Simulation summary

Mn3P (Pm-3m) by r²SCAN -> maximum local moment m_max 3.40 Bohr magnetons, Js 0.53 T, magnitude of the spin polarization at the Fermi level 1 %, min(E_non-FM) − EFM -73 meV per magnetic atom
Ti6Sn2O (I4/mmm) by r²SCAN -> computed bandgap energy 0.00 eV
AlPO4 (Imma), (101) surface by r²SCAN -> surface energy σ 0.32 J/m^2
Mo3B (Cmcm) by r2SCAN+DMFT at 600 K with a fixed double counting, paramagnetic -> energy gap from paramagnetic DMFT 0.0 eV, effective mass enhancement from dynamical mean-field theory 1.10, Sommerfeld parameter γ per f.u. in dynamical mean-field theory (DMFT) 6.5 mJ/(mol K²), highest DMFT-calculated instantaneous local moment along the quantization axis 1.74 Bohr magnetons, largest long-lived local moment along one axis in paramagnetic DMFT 0.04 Bohr magnetons
AgHf2O3(BO3) (Pc) by r²SCAN -> total magnetic moment per atom 0.00 Bohr magnetons per atom
dibromine trioxide (Br2O3) (No. 2) by r2SCAN+rVV10 -> G-modulus 8 GPa, Young's modulus 20 GPa
Sn3VO5 (P4mm) by r2SCAN+U+rVV10 (remark: the magnetic order is undecided) -> maximum local moment m_max 0.72 Bohr magnetons, Js 0.00 T, min(E_non-FM) − EFM 0.0 meV per magnetic atom
BaFe2O3(OH)2·9H2O (No. 2) by r2SCAN+U+rVV10 -> theoretical density 2.52 g/cm3, decomposition energy (negative if stable) 42 meV per atom
La5Cr5O14 (C2/c) by r2SCAN+U -> ΔEf -3.10 eV atom⁻¹
BiB3O6 (C2) by HSE06 -> computed bandgap energy 5.19 eV; vs measured: band gap = 4.55 eV (single crystal)
CoSn2Si2 (No. 147) by r²SCAN -> ΔEf -0.14 eV atom⁻¹
TaGa2Ge2 (No. 51) by r²SCAN -> ΔEf -0.10 eV atom⁻¹